Simulation summary

PBEsol predicts that AgPd₂Sn [F4̄3m] (constrained to the AgCu₂Sn lattice) has a N(E) within ~0.2 eV of EF of 0.357 states/eV per atom and an average Fermi velocity of 10.06 10⁵ m/s. GFN1-xTB (tight binding) gives hexagonal GaP (+0.5% [11̄00] uniaxial strain) an atomic volume of 22.6 Å^3/atom. Measurements on unstrained GaP (F-43m) find a volume of 20.24 Å³/atom (diffraction). PBE+rVV10L predicts that InSc₂N₃ [P3̄m1] (biaxially strained by +1.6% in the (0001) plane) has an atomic volume of 12.2 Å^3/atom. PBE gives TiCu [Amm2] (-1% [100] uniaxial strain) an atomic volume of 14.6 Å^3/atom. Measurements on unstrained TiCu (P4/mmm) find a volume of 14.08 Å³/atom (diffraction). PET-OMat-S (machine-learned potential) predicts that Sr₂MgIrO₆ [Fm3̄m] (+2% biaxial (111) strain at constant perpendicular cell length) has an energy difference ΔE with respect to the unstrained lattice of 8.767 meV/atom and an avg. in-plane stress (+ = tension) of 5.324 GPa. r²SCAN predicts that cubic GeTe [Fm3̄m] has a νH of 0.162, a longitudinal sound velocity vl (polycrystalline) of 4.253 km/s, a vt (polycrystal) of 2.700 km/s and an elastic-constant Debye temperature TD of 296.2 K. In experiments on GeTe (R3m), the Poisson's ratio is 0.27 (resonant ultrasound spectroscopy at room temperature), the longitudinal speed of sound is 3.3 km/s (polycrystal, resonant ultrasound spectroscopy), the transverse speed of sound is 1.8 km/s (polycrystal, resonant ultrasound spectroscopy) and the Debye temperature is 166 K (calorimetric, from liquid-helium-range heat capacity). rSCAN gives Li₄BiH₄ [I4/m] a N(E) within ~0.2 eV of EF of 0.195 states/eV per atom. PBE gives LiCuO2 [Cmcm] (remark: doubtful: it includes the strain energy of another functional's geometry) an enthalpy of formation of -1.05 eV/atom. PBE+U predicts that CaMn₂Ta₂O₉ [Cmc2₁] has a length of lattice vector a of 24.02 Å, a cell length b of 5.490 Å and a unit-cell parameter c of 5.472 Å. SCAN predicts that TaNbCN [P3m1] (remark: doubtful: it includes the strain energy of another functional's geometry) has an enthalpy of formation of -0.80 eV/atom. r²SCAN predicts that Cu2CdSnO4 [P312] (+3% biaxial strain in the (10-10) plane) has a N(E) within ~0.4 eV of EF of 0.154 states/eV per atom. PBE predicts that an atomically thin sheet of TaS₂ (biaxially strained in plane by +0.8%) has a N(E) within ~0.2 eV of EF of 0.532 states/eV per atom, an energy difference ΔE with respect to the unstrained lattice of 1.579 meV/atom and a mean normal membrane stress (tension positive) of 0.902 N/m.